crystal	space group	case	method	remark	result	expt.
triclinic GaPS2TeSe	P1	-	LDA	-	cell volume per atom 24 Å³/atom	-
InGa3AlAs2Sb3	Cm	-	HSE06	-	cell volume per atom 27 Å³/atom	-
cubic InAuZr	F-43m	-	HSE06	-	theoretical smallest valence-to-conduction band gap at the same k-point 0.904 eV	-
rhombohedral RhKS2	R-3m	-	evGW@r2SCAN	-	theoretical band-gap energy 0.3 eV	-
orthorhombic CsHO	Cmc2_1	-1.5% equibiaxial strain in (001)	LDA	-	theoretical smallest valence-to-conduction band gap at the same k-point 3.771 eV	-
HfAuCu4	F-43m	at 4 GPa	GGA-PBEsol	-	cell volume per atom 13 Å³/atom	-
tetragonal AlPt4Cd3	I4/mmm	-	GGA-PBEsol	-	theoretical band-gap energy 0.0 eV	-
trigonal Sn2Ca	P-3m1	-	PET-OMat-S (machine-learned potential)	-	single-crystal elastic constant C44 22.28 GPa; ν (Hill average) 0.340; isotropic aggregate VP 3.541 km/s; transverse sound velocity vt of the polycrystalline aggregate 1.745 km/s; θD from the mean sound velocity 185.9 K	-
monoclinic Pt3Ru6Nb2Ta	C2/m	-	HSE06	-	theoretical band-gap energy 0.0 eV	-
cubic SrTiF6 (strontium fluorotitanate)	Fm-3m	same cell size and shape as SrGeF6	M08-HX	-	theoretical band-gap energy 11.4 eV	-
orthorhombic PtCoB2	Amm2	-	rMS-RPBEl	-	cell volume per atom 9 Å³/atom	-
hexagonal Cd4PdSr	P-6m2	-	HSE06	-	B0 54 GPa	-
cubic AlTiIrW	F-43m	-	HISS	without LO-TO splitting	highest optical phonon frequency at Γ 338 cm⁻¹	-
Cd2Mg3ZnS6	P1	-	GGA-PBEsol	without LO-TO splitting	highest optical phonon frequency at Γ 357 cm⁻¹	-
orthorhombic CuMgO2	Cmme	+3% uniaxial deformation along [010], cell otherwise fixed	HSE06	-	DOS within ~0.2 eV of EF 0.168 states/eV per atom; E_strain 8.100 meV per atom; longitudinal stress in uniaxial tension (+) or compression (−) 8.508 GPa	-
CuAl3P2Se2	P-4m2	-	GGA-PBEsol	-	theoretical smallest valence-to-conduction band gap at the same k-point 0.891 eV	-
rhombohedral ordered HgS0.25Se0.25Te0.5	R3m	-	MACE-MPA-0 (machine-learned potential)	without LO-TO splitting	highest optical phonon frequency at Γ 218 cm⁻¹	-
rhombohedral CaB2GeO6	R-3	-	HSE06	-	theoretical smallest valence-to-conduction band gap at the same k-point 6.931 eV	-
Ca2SnTe3	Immm	-	HISS+SOC	-	theoretical band-gap energy 1.6 eV	-
orthorhombic TiTe2 (titanium(IV) telluride)	Pbcn	-	GGA-PBEsol	-	cell volume per atom 26 Å³/atom	TiTe2 (P-3m1): volume = 26.76 Å³/atom (diffraction)
SbNS2F6	C2/m	-	PBEsol+D3(BJ)	-	cell volume per atom 15 Å³/atom	-
orthorhombic ordered Si0.5Sn0.5	Fmmm	+1.6% equibiaxial strain in (010)	r2SCAN+SOC	-	theoretical band-gap energy 0.0 eV	-
rhombohedral CsIBr6	R-3m	-	r2SCAN+D3(BJ)-ATM	-	total (electronic + ionic) dielectric constant 11	-
trigonal Mg3STe2	P-3m1	-1% equibiaxial strain in (10-10)	HSE06	-	lattice constant c 9.776 angstrom; crystal density 4.374 g/cm3; mean NN distance 2.795 angstrom; shortest Te–neighbor distance in the first coordination shell 2.892 angstrom; first-shell Te bond distance (max.) 2.912 angstrom; out-of-plane strain normal to (10-10) 0.690 %	-